Simulation summary

In the lab, AgBr (Fm-3m) shows an electronic permittivity of 4.68 (used in low-temperature polaron analysis). According to r2SCAN+D3, B1 AgBr has an electronic dielectric constant of 5.31.

According to HSE, holmium orthoferrite (HoFeO3) (on the r2SCAN+D3 structure) (remark: on the structure from r²SCAN+D3) has an electronic dielectric constant of 4.97.

At the r²SCAN level, double perovskite Ba2MgWO6 (space group Fm-3m) (on the r2SCAN+D4 structure) shows an electronic dielectric constant of 4.23.

Experimentally, GaSb (F-43m) has an electronic permittivity of 14 (zincblende). According to HSE, zinc-blende GaSb (space group F-43m) has an electronic dielectric constant of 14.1.

At the revPBE level, monoclinic LaPO4 shows an electronic dielectric constant of 3.50.

In the lab, AgGaS2 (I-42d) shows an electronic permittivity of 5.7 (optical reflectivity). At the r2SCANh level, chalcopyrite AgGaS2 shows an electronic dielectric constant of 5.82.

At the r2SCAN+D3 level, rhombohedral PrAlO3 shows an electronic dielectric constant of 4.30.

According to BLYP, orthorhombic MgTe2O5 (space group Pbcn) has an electronic dielectric constant of 4.27.